DFT results

[WC] orthorhombic CrNbSe4 [Pmn21], two-dimensional (2D) nanosheet, 1 ML: net moment = 0.4 μB/atom
[DFT (LDA)] trigonal In3GaSe2S2 [P3m1]: calculated widest gap near the Fermi level = 0.321 eV, calculated gap between filled and empty levels = 0.321 eV
[DFT-PBEsol] Th2S3-type titanium(III) oxide (100) surface, slab thickness = 11.7 Å: surface energy = 1.6 J/m2
[DFT-PBEsol] orthorhombic Cs2SiAs2 [Ibam], neutral As on the Si site (As_Si), 30-site supercell, all Δμ = 0 relative to the elemental phases: defect formation energy = 1.2 eV
[DFT-PBE] tetragonal PbSbO2Br (100) surface [I4mm], slab thickness = 7.9 Å: surface energy = 0.3 J/m2
[PW91] C, F substituting for C in a sheet, 1 in 32 (remark: doubtful): net spin moment of the cell = 0.332 μB, largest spin moment on one atom = 0.049 μB
[DFT-PBE] tetragonal NiFe [P4mm]: lattice constant a = 2.505 Å, lattice constant c = 14.42 Å
[r2SCAN+rVV10] monoclinic SnGe (100) surface [C2/m], slab thickness = 10.7 Å: work function = 4.4 eV
[r2SCAN+rVV10] NbMoS4 [P-6m2], neutral Mo vacancy, 24-atom cell, from the pure elements: defect formation energy = 7.0 eV
[DFT-r2SCAN] cubic LiPd7 [Fm-3m], Mg dopant on a Li site (Mg_Li), 1 of 4 replaced (remark: doubtful): density of states within about 0.4 eV of the Fermi level = 1.088 states/eV per atom
[DFT-PBEsol] rhombohedral CaB3C3 [R3m], Zr dopant on a Ca site (Zr_Ca), 1 of 4 replaced: mean distance from the doped site to its 12 nearest neighbours = 2.578 Å, change in volume per atom = -3.540 %
[DFT (LDA)] MoSeS (molybdenum sulfide selenide), two-dimensional (2D) nanosheet: energy of formation = -0.9 eV/atom
[vdW-DF-cx] rhombohedral GeBi2Te4 [R-3m]: volume = 33 Å³/atom; vs observed: volume = 29.61 Å³/atom (diffraction)
[DFT-PBE] In [Fm-3m], Sb substituting for In, 1 in 27: lattice constant a = 4.787 Å, mean distance from the doped site to its 12 nearest neighbours = 3.372 Å, change in volume per atom = 0.303 %
[DFT-PBE] orthorhombic NbW2MoSe8 [Pmm2], neutral W-site vacancy (V_W) (site 2 of 2), 24-site supercell, all Δμ = 0 relative to the elemental phases (remark: doubtful: it includes the strain energy of another functional's geometry): defect formation energy = 4.5 eV
[vdW-DF2] orthorhombic HfGeO4 (hafnium germanate) [Cmmm], (100) face, slab thickness = 9.7 Å (remark: doubtful: it includes the strain energy of another functional's geometry): surface energy = 0.9 J/m2
[DFT-PBEsol] tetragonal BaCu2Se2 [I4/mmm], neutral Cu on the Se site (Cu_Se), 25-site supercell: mean outward shift of the defect site's first shell of neighbours = -0.282 Å, largest shift of a host atom = 0.402 Å
[PBE+D3] rhombohedral BiSbTe3 [R3m], two-dimensional (2D) nanosheet, 3-layer stack: calculated band gap = 0.4 eV
[DFT-PBEsol] rhombohedral GaAlAsSb [R3m], neutral Al-site vacancy (V_Al), 28-site supercell: mean outward shift of the defect site's first shell of neighbours = -0.238 Å, largest shift of a host atom = 0.470 Å
[optB86b-vdW] tetragonal ZrCuSiAs [P4/nmm], neutral Cu-site vacancy (V_Cu), 32-site supercell: density of states within about 0.4 eV of the Fermi level = 0.201 states/eV per atom
[DFT-PBEsol] trigonal Sr3ZrTiRuO9 [P3m1], La dopant on a Sr site (La_Sr) (site 2 of 3), 11.1% La doping: lattice constant a = 5.610 Å, lattice constant c = 6.895 Å, change in volume per atom = 0.064 %
[DFT-r2SCAN] tetragonal Nb2Cr2CN (110) surface [P4mm], slab thickness = 8.6 Å (remark: doubtful): surface energy = 2.0 J/m2
[AM05] orthorhombic AgAuPdSn (100) surface [Pmn21], slab thickness = 7.0 Å (remark: doubtful: it includes the strain energy of another functional's geometry): surface energy = 1.0 J/m2
[DFT-PBE] tetragonal RuNi (101) surface [P4/mmm], slab thickness = 6.4 Å: density of states within about 0.2 eV of the Fermi level = 1.546 states/eV per atom
[r2SCAN+D3(BJ)] α-PtO2 [P-3m1], sheet, 4 layers: ionization energy = 7.3 eV
[DFT-PBE] hexagonal TaV2Nb3N6 (10-10) surface [P-62m], slab thickness = 8.7 Å: surface energy = 2.7 J/m2
[HSE03] o-hafnium oxide (100) surface [Pca21], slab thickness = 10.5 Å (remark: doubtful: the cells may differ in a second way, such as a distortion that only some of them made, so their differences needn't come from the stated change): calculated band gap = 5.3 eV; vs observed: bulk HfO2 (monoclinic, P21/c): band gap = 5.7 eV
[DFT-HSE06] HfZrSeS3O2, two-dimensional (2D) nanosheet, in-plane strain εxx = εyy = -2% (remark: doubtful): ionization energy = 5.6 eV
[r2SCAN+rVV10] 10H-lead iodide [P3m1], two-dimensional (2D) nanosheet, 2-layer stack: calculated band gap = 2.8 eV; vs observed: PbI2 (R-3m): band gap = 2.98 eV (film, 1 layer, scanning tunnelling spectroscopy)
[DFT-PBE] tetragonal WRuN (100) surface [P4/nmm], slab thickness = 7.1 Å: surface energy = 2.6 J/m2
[AM05] PdAg2 [Immm]: calculated band gap = 0.0 eV
[DFT-PBE] hexagonal ZrMoN2 (11-20) surface [P-6m2], slab thickness = 3.7 Å: density of states within about 0.2 eV of the Fermi level = 0.653 states/eV per atom